Computed values

WSi4As2P4 [P2_1/m, monoclinic] was studied in rev-vdW-DF2, where its mean atomic volume equals 20.1 Å^3/atom.
Within r²SCANh, RbHf6(CN2)2F21 [C2/m] is found to have a mean atomic volume of 16.2 Å^3/atom.
Sn23O44 [P2/m] was studied in r2SCAN, where its mean atomic volume equals 13.3 Å^3/atom.
Within r2SCAN, W2Si3O12 [R-3c, rhombohedral] is found to have a mean atomic volume of 14.3 Å^3/atom.
VO2 [Pbca, orthorhombic] was studied in r²SCAN+U, where its mean atomic volume equals 10.3 Å^3/atom. Measurements on VO2 (P21/c) find a volume of 9.79 Å³/atom (diffraction).
β-Ge3N4 was studied in HSE06, where its mean atomic volume equals 12.3 Å^3/atom.
CuTaWSe4 [Pmn2_1, orthorhombic] was studied in r2SCAN, where its mean atomic volume equals 19.9 Å^3/atom.
RbBiO3 [Pm-3m, cubic] was studied in r²SCAN+rVV10, where its mean atomic volume equals 15.1 Å^3/atom.
Within r2SCAN, SrHgHfZrO6 [Pc] is found to have a mean atomic volume of 13.5 Å^3/atom.
Within r²SCAN+rVV10, In3AsTe2 [P-3m1] is found to have a mean atomic volume of 27.0 Å^3/atom.
Ba2SrY2Cu2PtO10 [C2/m] was studied in r²SCAN+U, where its mean atomic volume equals 14.0 Å^3/atom.
PtS2 [R-3m, rhombohedral] was studied in HSE06+D3, where its mean atomic volume equals 18.7 Å^3/atom. Experimentally, PtS2 (P-3m1) has a volume of 18.26 Å³/atom (diffraction).
Within r2SCAN, NiZnAl4 [P4/mmm, tetragonal] is found to have a mean atomic volume of 14.4 Å^3/atom.
Within r²SCAN+U, MgAl2TiO6 [R3] is found to have a mean atomic volume of 9.3 Å^3/atom.
Within r2SCAN, Hf2Zr2PtCu [P4/mmm] is found to have a mean atomic volume of 19.3 Å^3/atom.
Within r²SCAN+rVV10, W2AsTe4 [P-3m1] is found to have a mean atomic volume of 25.6 Å^3/atom.
Within r²SCAN+U, Sr6YFe(BO3)6 [R-3] is found to have a mean atomic volume of 12.3 Å^3/atom.
Tl4TiO4 [Pnma, orthorhombic] was studied in r²SCAN+rVV10, where its mean atomic volume equals 23.1 Å^3/atom.
K3Li4Lu7SnO16 [R3m, rhombohedral] was studied in HSE06, where its mean atomic volume equals 14.2 Å^3/atom.
Rh2B [Fm-3m, cubic] was studied in PBEsol, where its mean atomic volume equals 11.8 Å^3/atom.
ZrSnTe3 [R-3, rhombohedral] was studied in HSE06, where its mean atomic volume equals 34.0 Å^3/atom.
Within r²SCAN+U, ZnFeO(PO4) [Cc, monoclinic] is found to have a mean atomic volume of 11.6 Å^3/atom.
Within r²SCAN+U, BaNi4O8 [P-3m1, trigonal] is found to have a mean atomic volume of 13.2 Å^3/atom.
Ti2TaRe [Fm-3m, cubic] was studied in PBEsol, where its mean atomic volume equals 15.6 Å^3/atom.
RaTiSe3 [P2_1, monoclinic] (non-spin-polarized) was studied in r²SCAN+rVV10, where its mean atomic volume equals 26.8 Å^3/atom.
Within r2SCAN, LaLuSc2O6 [Pmc2_1, orthorhombic] is found to have a mean atomic volume of 12.6 Å^3/atom.
Within r²SCAN+rVV10, AgCd2InS4 [I-4, tetragonal] is found to have a mean atomic volume of 24.6 Å^3/atom.
Within r²SCAN+rVV10, InSnGeAs [Pmn21] is found to have a mean atomic volume of 28.3 Å^3/atom.
SrAlGeO3(BO3) [R-3] was studied in r2SCAN, where its mean atomic volume equals 11.4 Å^3/atom.
Within r2SCAN, KHgAuSnTe4 [C2, monoclinic] is found to have a mean atomic volume of 37.0 Å^3/atom.
CrNiAl2 [P4/mmm, tetragonal] was studied in r2SCAN, where its mean atomic volume equals 13.2 Å^3/atom.
Li2PdAg2 [P4/mmm, tetragonal] was studied in rev-vdW-DF2, where its mean atomic volume equals 14.7 Å^3/atom.